DFT results

Measurements on Pd3Sn (Pm-3m) find a volume of 15.61 Å³/atom (diffraction). Calculations on Pd$_{3}$Sn in R$\bar{3}$m with r2SCAN meta-GGA yield a V/N of 16.1 A^3/atom.

With MS-PBEl, we obtain for MoP$_{2}$(100) in Cmc2$_{1}$ (7.8 Å film) (remark: doubtful: it includes the strain energy of another functional's geometry) an E$_{surf}$ of 2.36 J m-2.

Calculations on MgPdGa(010) in Pnma (8.3 Å film) with r2SCAN meta-GGA yield an average nearest-neighbor distance ⟨d$_{NN}$⟩ of 2.580 Å, a distance between the top and bottom atomic planes of the slab of 6.467 Å and a shortest nearest-neighbor distance of 2.493 Å.

With optB86b-vdW, we obtain for the point defect $\mathrm{P_{S}}$ (site 3 of 3) in Hf$_{2}$PtS$_{6}$ in P$\bar{3}$m1 (1 in 24) (remark: doubtful: it includes the strain energy of another functional's geometry) an energy of substitution of 2.69 eV.

With GGA-PBEsol, we obtain for the neutral point defect $\mathrm{V_{Pt}}$ (next to 4 Ge, 2 Pd, 2 Pt and 2 Si) in Pd$_{3}$Pt$_{5}$Si$_{2}$Ge$_{6}$ in Pm (32-atom cell, from the pure elements) a defect formation enthalpy ΔH$_{f}$ of 1.44 eV.

With r2SCAN meta-GGA, we obtain for ReCr$_{2}$O$_{6}$(001) in P4$_{2}$/mnm (9.0 Å film) an average nearest-neighbor distance ⟨d$_{NN}$⟩ of 1.878 Å, a distance between the top and bottom atomic planes of the slab of 7.303 Å and a shortest nearest-neighbor distance of 1.850 Å.

Calculations on the point defect $\mathrm{As_{Se}}$ (site 2 of 4) in Hf$_{2}$SnS$_{2}$Se$_{4}$ in P3m1 (1 in 16) with r2SCAN+D3(BJ) (remark: doubtful: the moment doesn't fit the electron count, so bands are partly filled on this k-mesh) yield a net spin magnetisation per cell of 0.556 μ_B and a maximum local spin moment of 0.140 μ_B.

Calculations on the (100) surface of Au2Ag12In5 in C2/m (13.1 Å film) with r2SCAN meta-GGA yield a DOS within ~0.2 eV of E$_{F}$ of 0.326 states/eV per atom.

With HSE06 hybrid DFT, we obtain for NbV$_{4}$Mn$_{5}$(101) in P4/mmm (11.3 Å film) an electron work function of 3.90 eV.

With GGA-PBEsol, we obtain for HgSnS(11$\bar{2}$0) in P3m1 (3.9 Å film) an ionization potential of 4.97 eV.

Calculations on the point defect $\mathrm{Ni_{N}}$ in pyrite-type GeN$_{2}$ in Pa$\bar{3}$ (1 in 16) with GW (G₀W₀@r2SCAN) yield a calculated maximum gap around the Fermi energy of 1.237 eV and a calculated ε(lowest unoccupied) − ε(highest occupied) of 1.237 eV.

Calculations on Y$_{6}$CSe$_{3}$S$_{2}$(010) in C2/m (5.8 Å film) with optB86b-vdW (remark: doubtful: it includes the strain energy of another functional's geometry) yield an E$_{surf}$ of 1.15 J m-2.

With r2SCAN meta-GGA, we obtain for Ir$_{2}$Cu$_{3}$(10$\bar{1}$1) in R$\bar{3}$m (6.9 Å film) a calculated band-gap energy of 0.00 eV.

With GGA-PBEsol, we obtain for TiVAs(100) in P4/nmm (7.1 Å film) a calculated band-gap energy of 0.00 eV.

With DFT-LDA, we obtain for the neutral point defect $\mathrm{Ag_{Ni}}$ (6-fold site) in AgNi$_{5}$Se$_{8}$ in I$\bar{4}$m2 (28-atom cell) a DOS within ~0.4 eV of E$_{F}$ of 0.679 states/eV per atom.

Calculations on the neutral point defect $\mathrm{V_{Ba}}$ in ordered BaCu$_{2}$Sn$_{0.5}$Ge$_{1.5}$ in P$\bar{4}$m2 (30-atom cell, from the pure elements) with GGA-PBEsol (remark: doubtful: it relaxed to a cell whose proportions differ from the given one's by over 8%) yield a defect formation enthalpy ΔH$_{f}$ of 3.58 eV.

Calculations on LaAgAl$_{4}$Ge$_{2}$ in R$\bar{3}$m with PET-OMat-S (machine-learned potential) yield a V/N of 21.3 A^3/atom.

With rVV10, we obtain for a two-dimensional (2D) nanosheet of OsO$_{2}$Cl$_{2}$ in I4/mmm (2 layers) (remark: doubtful: the cells may be in different spin or electronic states, so their differences needn't come from the stated change) a maximum local spin moment of 0.000 μ_B.

Calculations on K$_{2}$PdZnCdCl$_{8}$ in Cm with HSE06 hybrid DFT yield a calculated band-gap energy of 3.18 eV.

Calculations on Ru4IrPtNi2Al8 in Fmm2 with HSE06 hybrid DFT yield a DOS within ~0.4 eV of E$_{F}$ of 0.170 states/eV per atom.

With optB88-vdW, we obtain for a sheet of HfZrTa2Se8 in C2/m (2 layers) an electron work function of 5.08 eV.

Calculations on the neutral point defect $\mathrm{V_{Zn}}$ in ordered BaMg$_{0.75}$Zn$_{0.25}$ in P4/mmm (32-atom cell) with r2SCAN meta-GGA yield an average outward displacement of the defect's nearest neighbors of 0.064 Å and a displacement d$_{max}$ of the most displaced host atom of 0.064 Å.

Calculations on YRh$_{2}$B$_{2}$C in Fmmm with GGA-PBEsol yield a DOS within ~0.4 eV of E$_{F}$ of 0.364 states/eV per atom, a Hill-averaged shear modulus G$_{H}$ of 52.59 GPa, an E$_{Hill}$ of 146.1 GPa, a VRH Poisson's ratio of 0.389, a longitudinal sound velocity v$_{l}$ (polycrystalline) of 6.189 km s⁻¹ and a transverse wave speed c$_{T}$ in a polycrystalline solid of 2.640 km s⁻¹.

With HSE06 hybrid DFT, we obtain for TiNb$_{3}$C$_{2}$As$_{2}$ in P3m1 a DOS within ~0.2 eV of E$_{F}$ of 0.230 states/eV per atom.

With ωB97X, we obtain for the point defect $\mathrm{Br_{Cl}}$ (site 1 of 2) in CaHCl$_{2}$ in P$\bar{1}$ (1 in 20) a calculated maximum gap around the Fermi energy of 11.84 eV and a calculated ε(lowest unoccupied) − ε(highest occupied) of 11.84 eV.

With r2SCAN meta-GGA, we obtain for ordered Ba$_{0.2}$Ca$_{0.8}$Te$_{0.6}$Se$_{0.4}$ in Cm a ΔE$_{f}$ of -2.07 eV per atom.

Calculations on Cd$_{2}$SiF$_{8}$ in C2/m with r2SCAN meta-GGA yield a V/N of 12.5 A^3/atom.

Calculations on WTiO$_{4}$(110) in Pmc2$_{1}$ (7.2 Å film) with r2SCAN+rVV10 (remark: doubtful: it includes the strain energy of another functional's geometry) yield an E$_{surf}$ of 0.70 J m-2.

With optPBE-vdW, we obtain for the neutral point defect $\mathrm{V_{Te}}$ (site 3 of 4) in ordered Sn$_{0.4}$Ge$_{0.6}$Se$_{0.2}$Te$_{0.8}$ in Cm (30-atom cell, from the pure elements) (remark: doubtful: it includes the strain energy of another functional's geometry) a defect formation enthalpy ΔH$_{f}$ of 1.66 eV.

Calculations on Hf$_{4}$GaGeC$_{2}$(11$\bar{2}$0) in P$\bar{6}$m2 (8.2 Å film) with r2SCAN+rVV10 yield an electron work function of 3.48 eV.

Calculations on SrMgTiPt$_{2}$(100) in I$\bar{4}$m2 (8.5 Å film) with SevenNet-l3i5 (machine-learned potential) yield an E$_{surf}$ of 0.87 J m-2.

With HSE12, we obtain for a (100)-oriented slab of Hf$_{2}$In$_{5}$ (about 10 Å thick, with Mg for the outermost In) an electron work function of 3.63 eV.